[GW (G₀W₀@r2SCAN)] Sr3Sn2O7 (Cmcm): calculated band gap = 4.70 eV
[r2SCAN] Zr6FeZn2 (P-62m): calculated band gap = 0.00 eV
[HSE06] Tm2GeI2 (R-3m) (remark: 4f levels left out): calculated band gap = 0.53 eV
[HSE06] Cu9V4O18Cl2 (P-1): calculated band gap = 2.71 eV
[HSE06] Li2W2O7 (P-1): calculated band gap = 5.13 eV [lab value: optical gap = 4.03 eV (powder, absorption onset in UV-Vis diffuse reflectance)]
[HSE06] C20H10N4O4 (Cmce): calculated band gap = 2.51 eV
[HSE06] Rb2KMg2H7 (I4/mmm): calculated band gap = 4.41 eV
[r2SCAN] HfAgZn2 (Cmcm): calculated band gap = 0.00 eV